DFT results

We ran HSE on Ge1 Ti1 [F4̄3m] (on the lattice of SnGe) and found that its calculated minimum direct band gap is 0.951 eV.
We ran HSE on γ-CuBr [F-43m] and found that its calculated minimum direct band gap is 1.303 eV. As measured, it has an optical gap of 2.96 eV (Z1).
When H6 Hf3 O4 Pb1 [Fm3̄m] (at 12 GPa) is calculated with DFT-LDA, the calculated minimum direct band gap is 1.597 eV.
When Hf1 Mo1 O5 [Pm] (-3% uniaxial strain along [100]) is calculated with HSE06@PBE, the calculated minimum direct band gap is 2.157 eV.
When PbSrTi2O6 [P4/mmm] (on the lattice of BaSrTi2O6) is calculated with GGA-PBEsol, the calculated minimum direct band gap is 1.594 eV.
When Cd3 S2 Se1 [P3m1] is calculated with GGA-PBE, the calculated minimum direct band gap is 0.671 eV.
We ran GGA-PBEsol on Ga2AlP2As [P3m1] (on the lattice of In2AlP2As) and found that its calculated minimum direct band gap is 0.358 eV.
We ran HSE06@PBE on MgZnO2 [P-4m2] (+2.4% biaxial strain in the (100) plane) and found that its calculated minimum direct band gap is 3.367 eV. When MgZnO2 (alloy, P63mc) is measured, the band gap is 4.5 eV (film).
When SiGeAs2O [P21] is calculated with HSE06@PBE, the calculated minimum direct band gap is 1.747 eV.
We ran HSEsol on delafossite CuInO2 [R-3m] and found that its calculated minimum direct band gap is 2.337 eV.
We ran r2SCAN+rVV10 on Al3 As2 Sb1 [Imm2] and found that its calculated minimum direct band gap is 1.320 eV.
We ran GW (G0W0 from LDA) on zinc-blende BaS and found that its calculated minimum direct band gap is 4.678 eV. In the lab, BaS (NaCl type, Fm-3m) shows a smallest direct gap of 3.94 eV (single crystal, 2 K, direct gap at X point).
When Ba3MgNb2O9 [P-3m1] is calculated with r²SCAN, the calculated minimum direct band gap is 3.497 eV.
When O8 Ti3 Zr1 [Pm] (on the lattice of Ti3GeO8) is calculated with HSE, the calculated minimum direct band gap is 5.018 eV.
We ran HSE03 on Y2GaAl3N6 [P3m1] and found that its calculated minimum direct band gap is 2.135 eV.
We ran GGA-PBE on B3 Ga1 P2 Sb2 [R3m] and found that its calculated minimum direct band gap is 0.521 eV.
We ran HSE on Cd4SSeTe2 [P3m1] (+2% uniaxial strain along [0001], other dimensions held) and found that its calculated minimum direct band gap is 0.612 eV.
We ran GGA-PBE on ilmenite-type ZnSiO3 [R-3] (-0.75% uniaxial strain along [1-100]) and found that its calculated minimum direct band gap is 3.827 eV.
When Ge1 Hf1 O4 [P4̄m2] is calculated with GW (G0W0 from PBE), the calculated minimum direct band gap is 2.155 eV.
When ilmenite-type MgGeO3 [R-3] (+1.5% uniaxial strain along [11-20]) is calculated with r²SCAN, the calculated minimum direct band gap is 4.956 eV. Experiment gives unstrained MgGeO3 (Pbca) an optical gap of 5.68 eV (polycrystal, 295 K, diffuse reflectance).
When Ge1 O4 Sn1 [Cmmm] is calculated with rev-vdW-DF2, the calculated minimum direct band gap is 0.346 eV.
We ran DFT-LDA on SbSI [Pnma] (+1.5% shear strain between [010] and [100]) and found that its calculated minimum direct band gap is 1.546 eV. As measured, unstrained SbSI (paraelectric, Pnma) has a smallest direct gap of 1.88 eV (along c, 298 K, E parallel to c, absorption edge).
We ran HSE on In1 N6 Sc2 Y3 [P3m1] and found that its calculated minimum direct band gap is 2.078 eV.
When F1 I1 Sr1 [P6₃/mmc] is calculated with HSE, the calculated minimum direct band gap is 4.797 eV.
When LaTaO4 [P-4m2] (on the lattice of LuTaO4) is calculated with HSE06@PBE, the calculated minimum direct band gap is 3.479 eV.
When pyrochlore Y₂Zr₂O₇ is calculated with PBE0@PBE, the calculated minimum direct band gap is 5.387 eV.
We ran HSEsol on Ag2 Ge1 K2 Se4 [Fddd] and found that its calculated minimum direct band gap is 1.938 eV.
We ran rVV10 on ZnWO4 [P2/c] and found that its calculated minimum direct band gap is 2.816 eV.
We ran HSE06@PBE on In3GaTe4 [P3m1] (-3% biaxial strain in the (0001) plane) and found that its calculated minimum direct band gap is 1.422 eV.
We ran HSE on rock-salt CaSe and found that its calculated minimum direct band gap is 4.084 eV. When it is measured, the smallest direct gap is 4.9 eV (NaCl structure, 2 K, at X).
We ran GW (G0W0 from PBE) on GeSiO4 [Cmmm] (+2% uniaxial strain along [100]) and found that its calculated minimum direct band gap is 4.934 eV.
When an isolated sheet of Sc2 Se2 Te1 (on the lattice of Ga2Se2Te) is calculated with GGA-PBEsol, the calculated minimum direct band gap is 1.090 eV.